DFT results

crystal, symmetry, case, functional, remark, result, measured
hcp Ru, P63/mmc, "+1.5% uniaxial strain along [11-20], other dimensions held", DFT-HSE06, -, electronic density of states near the Fermi level (within about 0.2 eV) 0.608 states/eV per atom; Fermi velocity averaged over the Fermi surface 8.934 10⁵ m/s, -
Cu3In2, P-3m1, constrained to the Ni3In2 lattice, DFT-r2SCAN, -, electronic density of states near the Fermi level (within about 0.2 eV) 0.220 states/eV per atom, -
Nb2WCo4Cu, Pmmm, -, DFT-r2SCAN, -, electronic density of states near the Fermi level (within about 0.2 eV) 0.793 states/eV per atom, -
TaMo3Pt2Co2, Fmm2, -, HSE12s, "doubtful: the k-mesh, or the interpolation on it, may be too coarse", electronic density of states near the Fermi level (within about 0.2 eV) 0.376 states/eV per atom, -
RuPtAg2Al4, P4mm, -, DFT-r2SCAN, -, electronic density of states near the Fermi level (within about 0.2 eV) 0.190 states/eV per atom, -
In3PtAu2, P4/mmm, -, DFT-PBEsol, -, electronic density of states near the Fermi level (within about 0.2 eV) 0.323 states/eV per atom; elastic tensor component C11 131.0 GPa; elastic tensor component C12 100.9 GPa; elastic tensor component C13 107.0 GPa; elastic tensor component C33 144.1 GPa; elastic tensor component C44 25.81 GPa, -
PtZn8, I4/mmm, (001) plane strained biaxially by +1%, DFT-r2SCAN, -, electronic density of states near the Fermi level (within about 0.2 eV) 0.238 states/eV per atom; average in-plane stress (tensile positive) 0.954 GPa, -
V2Mn, I4/mmm, -, DFT-r2SCAN, -, electronic density of states near the Fermi level (within about 0.2 eV) 0.464 states/eV per atom; Fermi velocity averaged over the Fermi surface 5.122 10⁵ m/s, -
PbLi4P2, Cmmm, -, rev-vdW-DF2, -, electronic density of states near the Fermi level (within about 0.2 eV) 0.386 states/eV per atom, -
VCoGe2, P4/nmm, -, HSEsol, -, electronic density of states near the Fermi level (within about 0.2 eV) 0.398 states/eV per atom, -
PdZn4, Immm, constrained to the PdCu4 lattice, r²SCAN+SOC, -, electronic density of states near the Fermi level (within about 0.2 eV) 0.257 states/eV per atom, -
Ir3Si, I4/mcm, -, r²SCAN+rVV10, -, electronic density of states near the Fermi level (within about 0.2 eV) 0.532 states/eV per atom, -
Fe2Sb3, R-3c, -, v2-sregTM, -, electronic density of states near the Fermi level (within about 0.2 eV) 0.629 states/eV per atom; spin polarization P close to the Fermi level -2.46 %; highest spin magnetic moment among all atomic sites 0.881 μB, -
Ta6FeAl2, P-62m, -, DFT-PBEsol, -, electronic density of states near the Fermi level (within about 0.2 eV) 0.648 states/eV per atom, -
TiNiAl3, P3m1, constrained to the TiAgAl3 lattice, DFT-HSE06, -, electronic density of states near the Fermi level (within about 0.2 eV) 0.504 states/eV per atom, -
Fe6CN2, P-31m, -, DFT-PBEsol, -, electronic density of states near the Fermi level (within about 0.2 eV) 0.989 states/eV per atom; spin polarization P close to the Fermi level -50.34 %; G_VRH 91.48 GPa; Hill Young's modulus EH 246.2 GPa; elastic tensor component C11 363.0 GPa; elastic tensor component C12 171.9 GPa, -
Fe2AlB2 MAB phase, -, uniaxially strained by +1.2% along [100], DFT-r2SCAN, -, electronic density of states near the Fermi level (within about 0.2 eV) 0.146 states/eV per atom; spin polarization P close to the Fermi level 60.10 %; highest spin magnetic moment among all atomic sites 1.605 μB; energy relative to the unstrained structure 1.609 meV/atom; uniaxial normal stress (compression negative) 4.781 GPa, "unstrained Fe2AlB2 (Cmmm): ordered moment 1.22 μB (for Fe, 5 K, SQUID saturation magnetization per Fe atom)"
TiCo4Pt, F-43m, -1.5% biaxial strain in the (111) plane, DFT (LDA), -, electronic density of states near the Fermi level (within about 0.2 eV) 1.644 states/eV per atom; spin polarization P close to the Fermi level -57.55 %; highest spin magnetic moment among all atomic sites 1.197 μB; magnetocrystalline anisotropy energy (positive for an easy axis) 0.070 meV/atom; magnetocrystalline anisotropy energy density (positive for an easy axis) 0.994 MJ/m³; local orbital moment on the most magnetic species 0.031 μB, -
Pb2SnZnTe4, P4/mmm, 6 GPa, mBEEF, -, electronic density of states near the Fermi level (within about 0.2 eV) 0.191 states/eV per atom, -
Ta5Al, C2/m, 9 GPa, DFT-HSE06, -, electronic density of states near the Fermi level (within about 0.2 eV) 0.540 states/eV per atom, -
Ba2Li6In, P-3m1, uniaxially strained by +3% along [0001], DFT (LDA), "doubtful: the k-mesh, or the interpolation on it, may be too coarse", electronic density of states near the Fermi level (within about 0.2 eV) 0.598 states/eV per atom; energy relative to the unstrained structure 0.926 meV/atom; uniaxial normal stress (compression negative) 0.554 GPa, -
In2CO, R-3m, (0001) plane strained biaxially by +1.6%, SCAN, -, electronic density of states near the Fermi level (within about 0.2 eV) 0.100 states/eV per atom, -
ordered Mo0.375W0.625, Im-3m, -, HSE03+SOC, -, electronic density of states near the Fermi level (within about 0.2 eV) 0.387 states/eV per atom, -
VSnGe, P3112, -, DFT-PBEsol, -, electronic density of states near the Fermi level (within about 0.2 eV) 0.705 states/eV per atom; spin polarization P close to the Fermi level 16.24 %; highest spin magnetic moment among all atomic sites 0.270 μB, -
PtPd3Ni4, I4/mmm, (001) plane strained biaxially by +3%, DFT-PBEsol, -, electronic density of states near the Fermi level (within about 0.2 eV) 1.598 states/eV per atom; spin polarization P close to the Fermi level -65.35 %; highest spin magnetic moment among all atomic sites 0.749 μB; energy relative to the unstrained structure 12.75 meV/atom; average in-plane stress (tensile positive) 4.715 GPa, -
MnCo7, Fm-3m, -, DFT-PBEsol, -, electronic density of states near the Fermi level (within about 0.2 eV) 1.386 states/eV per atom; spin polarization P close to the Fermi level -28.16 %; highest spin magnetic moment among all atomic sites 2.120 μB, -
MoCo2Al3, P4/mmm, -, DFT-r2SCAN, -, electronic density of states near the Fermi level (within about 0.2 eV) 0.588 states/eV per atom; G_VRH 75.82 GPa; Hill Young's modulus EH 200.7 GPa; elastic tensor component C11 337.1 GPa; elastic tensor component C12 88.59 GPa; elastic tensor component C13 175.8 GPa, -
W4AlGeC2, P-6m2, -, DFT-r2SCAN, -, electronic density of states near the Fermi level (within about 0.2 eV) 0.535 states/eV per atom; G_VRH 95.55 GPa; Hill Young's modulus EH 251.3 GPa; elastic tensor component C11 326.4 GPa; elastic tensor component C12 116.3 GPa; elastic tensor component C13 207.7 GPa, -
MoMnCoZn, F-43m, -, TM, -, electronic density of states near the Fermi level (within about 0.2 eV) 0.340 states/eV per atom; Fermi velocity averaged over the Fermi surface 1.902 10⁵ m/s, -
AgSe, I4/m, +1.2% uniaxial strain along [001], DFT-r2SCAN, -, electronic density of states near the Fermi level (within about 0.2 eV) 0.341 states/eV per atom; energy relative to the unstrained structure 1.263 meV/atom; uniaxial normal stress (compression negative) 1.371 GPa, -
WSi, P213, uniaxially strained by +3% along [111], TPSS, -, electronic density of states near the Fermi level (within about 0.2 eV) 0.597 states/eV per atom, -
Ba2PtCuSb2, P-6m2, (0001) plane strained biaxially by +3%, TASK, -, electronic density of states near the Fermi level (within about 0.2 eV) 0.470 states/eV per atom, -